DFT results

## orthorhombic Ru<sub>3</sub>IrO<sub>8</sub> in Cmmm, (010) biaxial strain, ε = +2%
r²SCAN results
volume: 11 Å³ per atom

## monoclinic Mg<sub>2</sub>CdCaS<sub>4</sub> in Cm
LDA results
volume: 24 Å³ per atom

## rhombohedral Cd<sub>5</sub>S<sub>2</sub>SeTe<sub>2</sub> in R3m
r²SCAN results
volume: 30 Å³ per atom

## rhombohedral MgZnO<sub>2</sub> in R-3m, (0001) biaxial strain, ε = +2%
revPBE+D3(BJ) results
volume: 10 Å³ per atom

## monoclinic ZnCd<sub>3</sub>S<sub>4</sub> in Cm
Stillinger-Weber (force field) results
volume: 24 Å³ per atom

## orthorhombic ScIn<sub>2</sub>N<sub>3</sub> in Cmc2<sub>1</sub>
PBE results
volume: 15 Å³ per atom

## hexagonal GaHfN<sub>2</sub>F in P-6m2
PBEsol results
volume: 12 Å³ per atom

## monoclinic K<sub>4</sub>FeO<sub>3</sub> in C2/m
PBE+U results
volume: 22 Å³ per atom

## tetragonal SnGeO<sub>4</sub> in I4<sub>1</sub>md
PBE results
volume: 11 Å³ per atom

## tetragonal Al<sub>3</sub>P<sub>2</sub>As in I-4m2
rev-vdW-DF2 results
volume: 22 Å³ per atom

## orthorhombic CoPdSbAs in Pmm2, (001) biaxial strain, ε = -1.2%
PET-OMAD-S (machine-learned potential) results
volume: 17 Å³ per atom

## rhombohedral LiNbSe<sub>3</sub> in R3c
PBE results
volume: 22 Å³ per atom

## CuCrO2 in R-3m, at 6 GPa
optB88-vdW results
remark: doubtful: the cell isn't fully relaxed
volume: 11 Å³ per atom
experiment: CuCrO2 (R-3m) at ambient pressure: volume = 10.91 Å³/atom (diffraction)

## trigonal Zr<sub>2</sub>Nb<sub>4</sub>C<sub>3</sub>N<sub>3</sub> in P3m1, (10-10) biaxial strain, ε = -2.4%
PBE results
volume: 11 Å³ per atom

## CuAu-ordered AlGaAs2 in P-4m2
SCAN results
volume: 23 Å³ per atom

## orthorhombic CoAgCu<sub>3</sub> in Imm2
EAM (force field) results
remark: doubtful: it relaxed to a cell whose proportions differ from the given one's by over 8%
volume: 13 Å³ per atom

## rhombohedral Hf<sub>2</sub>Ti<sub>2</sub>CN<sub>3</sub> in R3m
PBEsol results
volume: 11 Å³ per atom

## monoclinic NaTlV<sub>2</sub>O<sub>6</sub> in C2/c
PBE+U results
volume: 17 Å³ per atom

## trigonal Ga<sub>8</sub>As<sub>7</sub>P in P3m1, (0001) biaxial strain, ε = -2.4%
GFN1-xTB (tight binding) results
volume: 23 Å³ per atom

## trigonal In<sub>2</sub>AlAsSb<sub>2</sub> in P3m1
MACE-MPA-0 (machine-learned potential) results
volume: 32 Å³ per atom

## tetragonal Ga<sub>3</sub>As<sub>2</sub>Sb in I-4m2
PBEsol results
volume: 25 Å³ per atom

## CsRbTeI6 in F-43m, +4.5% uniaxial strain along [001]
LDA results
volume: 42 Å³ per atom

## monoclinic TiTaMo<sub>4</sub> in P2/m, (001) biaxial strain, ε = -0.75%
PET-OMAD-S (machine-learned potential) results
volume: 16 Å³ per atom

## orthorhombic In<sub>2</sub>TeS in Ima2
PBEsol results
volume: 28 Å³ per atom

## monoclinic CdPTe<sub>3</sub> in C2/m
PBE+D3(BJ) results
volume: 30 Å³ per atom

## rhombohedral MgLa<sub>2</sub>WO<sub>6</sub> in R-3, (11-20) biaxial strain, ε = +1.2%
PBE results
volume: 13 Å³ per atom

## cubic LaAu in Pm-3m
r2SCAN+rVV10 results
volume: 26 Å³ per atom

## trigonal CaPb<sub>2</sub>Bi<sub>2</sub> in P-3m1
PET-OMAD-S (machine-learned potential) results
volume: 35 Å³ per atom

## rhombohedral PbCdS<sub>2</sub> in R-3m
PET-OMAD-S (machine-learned potential) results
volume: 23 Å³ per atom

## trigonal GaAlN<sub>2</sub> in P3m1
PW91 results
volume: 11 Å³ per atom

## L10 FePd
MEAM (force field) results
volume: 14 Å³ per atom

## HfZrS2Se2 in P-3m1, +2% biaxial strain in the (0001) plane
PET-OMAD-S+D3(BJ) (machine-learned potential) results
volume: 22 Å³ per atom